We ran HSE06 on an atomically thin sheet of GaTlSSe (remark: doubtful) and found that its E_vac − E_VBM is 5.75 eV.

We ran GGA-PBE on B1 hafnium(III) nitride (at 10 GPa) and found that its K_0 is 314 GPa. In the lab, HfN (rock salt, Fm-3m) at ambient pressure shows a bulk modulus of 306 GPa (from single-crystal elastic constants).

When Al8Rh2PtRu (space group C2/m, monoclinic) is calculated with GGA-PBEsol, the mean density of states in a window of roughly ±0.4 eV centred on E_F is 0.397 states/eV per atom.

When rock salt scandium monoselenide (space group Fm-3m, cubic) is calculated with GGA-PBE, the K_0 is 82 GPa.

We ran PET-OMat-S (machine-learned potential) on FeRuBi2O6 (space group R3, rhombohedral) (biaxial ε_∥ = -1%, (0001) plane) and found that its volume per atom is 13.2 Å^3/atom.

We ran GGA-PBEsol on In3Al5N8 (space group P3m1) (+1.5% shear strain between [1-100] and [0001]) and found that its reciprocal of the direction-averaged inverse hole effective mass is 0.596 m₀, its strain energy is 0.575 meV/atom and its shear stress is 0.994 GPa.

When Ta4AlC3 (space group P63/mmc) (+2.4% biaxial strain in the (0001) plane) is calculated with GGA-PBEsol, the volume per atom is 13.0 Å^3/atom. In experiments on unstrained Ta4AlC3 (P63/mmc), the volume is 12.64 Å³/atom (293 K, diffraction).

When η-Sn4Au (space group Ccce, orthorhombic) (biaxial ε_∥ = +1.6%, (010) plane) is calculated with GGA-PBE, the maximum first-shell bond length around tin is 3.099 Å and the strain component in the direction normal to (010) is -1.933 %.

When Cd5MgS3Se3 (space group Pm, monoclinic) is calculated with GGA-PBEsol, the volume per atom is 26.1 Å^3/atom.

When Ni3PdGe4 (space group Pm, monoclinic) (uniaxial strain ε = +3% along [010]) is calculated with optB88-vdW, the mean density of states in a window of roughly ±0.2 eV centred on E_F is 0.341 states/eV per atom.

When Sn3SSeTe (space group P3m1, trigonal) is calculated with r2SCAN+rVV10, the calculated min. direct gap is 0.385 eV.

We ran GGA-PBE on CdY4As4S (space group R3m, rhombohedral) and found that its unit-cell edge length a is 4.518 Å, its lattice parameter c is 55.28 Å, its theoretical density is 4.077 g cm⁻³ and its mean nearest-neighbor separation is 2.717 Å.

When Rb4STe (space group R-3m) is calculated with GGA-PBE, the calculated electronic band gap is 1.78 eV.

We ran HSE06@PBE on TaBiBa2O6 (space group C2/m, monoclinic) (remark: doubtful: the step to a band edge, which was taken from another method's bands, may not hold here) and found that its calculated electronic band gap is 3.60 eV. In the lab, TaBiBa2O6 (R-3) shows a band gap of 3.2 eV (film, 40 nm, optical absorption).

We ran PBE+D3(BJ) on ordered W0.75Mo0.25SSe (space group Cm, monoclinic) (biaxial ε_∥ = +1.6%, (100) plane) and found that its unit-cell edge length a is 25.47 Å, its b is 3.267 Å, its lattice parameter c is 5.646 Å, its theoretical density is 7.875 g cm⁻³, its mean nearest-neighbor separation is 2.456 Å and its distance from sulfur to the closest atom in its first coordination shell is 2.406 Å.

When ReTe2 (rhenium ditelluride) (space group R3m, rhombohedral) is calculated with LAK, the mean density of states in a window of roughly ±0.2 eV centred on E_F is 0.650 states/eV per atom and the average electron speed at the Fermi level is 3.106 10⁵ m/s.